| formula | space group | expt. | functional | remark | volume [Å³/atom] |
|---|---|---|---|---|---|
| CsCl-type MgPd | No. 221 | volume 15.78 Å³/atom (diffraction) | MS1 | - | 15.6 |
| Pt2Ni3 | I4/mmm | - | PBEsol | - | 12.4 |
| AuAg2Ni9C3 | No. 164 | - | r2SCAN | doubtful | 11.0 |
| Al3GaSbPAs2 | No. 38 | - | AM05 | - | 24.0 |
| CsNa5Bi2 | P3m1 | - | PET-MAD-S 1.6+D3(BJ) (machine-learned potential) | - | 35.7 |
| Al4PN3 | No. 221 | - | PET-OMAD-S (machine-learned potential) | - | 10.4 |
| Al8Ru3FeTi4 | No. 215 | - | vdW-DF2 | - | 14.9 |
| beta-PbO2 | P42/mnm | volume 13.88 Å³/atom (diffraction) | SevenNet-l3i5 (machine-learned potential) | - | 14.7 |
| rock-salt CdS | - | CdS (F-43m): volume 24.81 Å³/atom (diffraction) | r2SCAN | - | 20.3 |
| AlCo3Hf2 | No. 194 | - | PBEsol | - | 13.7 |
| PdNi5 | P-3m1 | - | PBEsol | - | 11.2 |
| In4TeS3 | No. 42 | - | LDA | - | 24.9 |
| InRuLa3 | No. 194 | - | PBEsol | - | 28.6 |
| Nb3V3CoRh | R3 | - | r2SCAN | - | 14.8 |
| PdSc2Si2 | No. 127 | - | r2SCAN | - | 16.9 |
| MnRuCoSn | F-43m | - | MACE-MPA-0 (machine-learned potential) | - | 14.5 |
| L21 AlCo2Nb | - | - | PBEsol | - | 12.8 |
| InVO4 | Cmcm | volume 13.53 Å³/atom (diffraction) | r2SCAN | - | 13.6 |
| TaNbSnTe6 | Cm | - | LDA | - | 27.4 |
| Sc5Sb2As2S | No. 44 | - | r2SCAN | - | 22.1 |
| CoCdOS | No. 129 | - | CHGNet 0.3.0 (machine-learned potential) | - | 17.3 |
| HfZrTiTeSe5 | Cm | - | rev-vdW-DF2 | - | 24.9 |
| Ba4Sn2Bi5 | P2/m | - | r2SCAN | - | 38.3 |
| Rh3Mo2Mg | No. 123 | - | PBEsol | - | 14.4 |
| NiPtSi | No. 129 | - | r2SCAN+rVV10 | - | 12.5 |
| CoS2Cl2 | No. 12 | - | PBEsol | - | 20.1 |
| Cd6GdLa | No. 187 | - | PBEsol | - | 23.9 |
| LaBaSi2 | No. 63 | - | PBEsol | - | 27.8 |
| CdGeN2 | No. 122 | - | r2SCAN | - | 13.0 |
| Zn6HgCdTe7Se | No. 8 | - | PBEsol | - | 28.8 |
| Cu8GdYb3 | No. 115 | - | PBEsol | - | 15.7 |
| CuLuC | No. 131 | - | HSE06 | - | 15.1 |